Crystal  Space group  Case  Theory  Remark  Formation energy from the elements [eV atom⁻¹]  expt.
tetragonal CaTiO3  -  -  LDA  -  -3.58  CaTiO3 (Pnma): formation enthalpy = -1660.6 kJ/mol (298 K)
N1 Ni2 V2  P4/mmm, tetragonal  -  PBEsol  -  -0.46  -
SnWS2Se2  P3m1  -  LDA  doubtful: it includes the strain energy of another functional's geometry  -0.35  -
Fe4 Hf1 Y1  F-43m, cubic  -  LDA  doubtful: it includes the strain energy of another functional's geometry  -0.22  -
CuAsCl4  C2/m  -  PBE+D3(BJ)  -  -0.57  -
ordered W0.5Mo0.5O3  P4212, tetragonal  -  LDA  doubtful: it includes the strain energy of another functional's geometry  -2.40  -
LiCl  F-43m  -  r2SCAN  -  -2.05  LiCl (Fm-3m): formation enthalpy = -408.5 kJ/mol, or -2.117 eV/atom (compiled standard enthalpy)
L12 TiRh3  -  -  LAK  -  -0.62  -
Ba1 O3 Ti1  P63/mmc, hexagonal  -  rSCAN  doubtful: it includes the strain energy of another functional's geometry  -3.25  Ba1 O3 Ti1 (P4mm): formation enthalpy = -1659.8 kJ/mol (298 K)
Li2TaSbO6  R-3  -  WC  doubtful: it includes the strain energy of another functional's geometry  -2.21  -
Cd1 Ge2 O4 Sn1  Cm, monoclinic  -  SevenNet-l3i5 (machine-learned potential)  doubtful: it includes the strain energy of another functional's geometry  -1.03  -
As3 Ga2 In2 Sb1  Pm, monoclinic  -  PBEsol  -  -0.18  -
Br1 I1 Na6 O2  P4/mmm, tetragonal  -  PBEsol  doubtful: it includes the strain energy of another functional's geometry  -1.38  -
BTaO4  I41/amd  -  SevenNet-l3i5 (machine-learned potential)  -  -2.68  -
F6 Fe1 Li1 Ni1  P321, trigonal  -  PBE+U  -  -2.68  -
eta-AuSn4  Ccce, orthorhombic  -  PBEsol+D3(BJ)  doubtful: it includes the strain energy of another functional's geometry  -0.18  AuSn4 (η, PtSn4 type, Aea2): formation enthalpy = -39.5 kJ/mol
Ga2 Pb1  P-3m1, trigonal  -  r2SCAN  -  0.15  -
Br4 Cu1 Ga1  P2/m, monoclinic  -  r²SCAN+D3(BJ)  -  -0.83  -
In1 Lu1 O3  R32, rhombohedral  -  PBEsol  doubtful: it includes the strain energy of another functional's geometry  -2.56  -
Fe3TeO6  R3  -  PBEsol  -  -1.13  -
Cr1 Hf2 N3  C2/m, monoclinic  C2/m configuration  PBEsol  -  -1.47  -
MgAl2HfO6  Pmma  Pmma order with 33% unlike pairs  PBE  -  -2.97  -
ordered Sn0.25Ge0.75Te  Pm, monoclinic  -  SevenNet-l3i5 (machine-learned potential)  doubtful: it includes the strain energy of another functional's geometry  -0.10  -
ordered Ta0.5Nb0.5Ru3  P4/mmm, tetragonal  -  LDA  doubtful: it includes the strain energy of another functional's geometry  -0.14  -
HfTaNb2N4  P4/mmm  -  SCAN  doubtful: it includes the strain energy of another functional's geometry  -1.21  -
BiP  -  sheet  PBEsol  -  0.20  -
Hf2 Nb1 Sc1  Pmm2, orthorhombic  -  PBE  -  0.09  -
Cd1 Cl1 Ga1 S2  P2/m, monoclinic  -  r2SCAN  -  -0.70  -
Mg4 S1 Se1 Te2  P3m1, trigonal  -  PBE  -  -1.07  -
Co12 P7 Ti2  P-6, hexagonal  -  SevenNet-0 (machine-learned potential)  -  -0.77  -
WMoB4  P-6m2  -  TPSS  doubtful: it includes the strain energy of another functional's geometry  -0.40  -
ScAlN2  P4/mmm  -  PBE  -  -1.37  -